Calculated properties

beta-gallium monoselenide in P6<sub>3</sub>/mmc by optB86b-vdW => enthalpy of formation -0.56 eV atom⁻¹; vs measured: GaSe (phase not stated): formation enthalpy -146.4 kJ/mol (298 K)
PbTm₂S₄ in Pnma, #62 by r2SCAN+rVV10 => enthalpy of formation -1.93 eV atom⁻¹
CaFe<sub>4</sub>Al<sub>8</sub> in I4/mmm by DFT-r2SCAN => enthalpy of formation -0.30 eV atom⁻¹
SbAs<sub>3</sub>Se<sub>6</sub> in P2<sub>1</sub> by r2SCAN+rVV10 => enthalpy of formation -0.17 eV atom⁻¹
SrMg<sub>31</sub>Ru<sub>32</sub>P<sub>32</sub> in Cm by DFT-r2SCAN => enthalpy of formation -0.68 eV atom⁻¹
BaPb<sub>3</sub>O<sub>4</sub> in P-62c by r2SCAN+rVV10 => enthalpy of formation -1.72 eV atom⁻¹
SrPdCu in Pnma by DFT-r2SCAN => enthalpy of formation -0.34 eV atom⁻¹
Hf<sub>2</sub>Te in C2/m by DFT-PBEsol => enthalpy of formation -0.54 eV atom⁻¹
Fe12As5 in R32 by DFT-r2SCAN => enthalpy of formation 0.00 eV atom⁻¹
TaWTe<sub>4</sub> in Pmn2<sub>1</sub> by r2SCAN+D4 => enthalpy of formation -0.27 eV atom⁻¹
L12 Pt<sub>3</sub>Al by DFT-r2SCAN => enthalpy of formation -0.72 eV atom⁻¹; vs measured: Pt3Al (P4/mbm): formation enthalpy -280 kJ/mol, or -0.7255 eV/atom (quoted from the de Boer 1988 and Pretorius 1991 compilations)
LaY in P6<sub>3</sub>/mmc by DFT-r2SCAN => enthalpy of formation 0.02 eV atom⁻¹